DFT results

CoCu (Imma) was studied in GGA-PBEsol, where its average DOS within approximately ±0.4 eV of the Fermi level equals 0.974 states/eV per atom, its spin polarization around the Fermi energy equals -65.27 % and its maximum local spin moment equals 1.674 Bohr magnetons.

Within GGA-PBE, B2 AlRh is found to have an average volume per atom of 14 Å³/atom.

In2Ga5P7 (indium gallium phosphide) (R3m, rhombohedral) (+1.5% biaxial strain in the (0001) plane) was studied in PET-OMat-S (machine-learned potential), where its average volume per atom equals 23 Å³/atom.

Within r2SCAN+rVV10, AlSb (aluminum antimonide) (-4.5% biaxial strain in the (001) plane) is found to have an average volume per atom of 28 Å³/atom. In experiments on unstrained AlSb (F-43m), the volume is 28.86 Å³/atom (diffraction).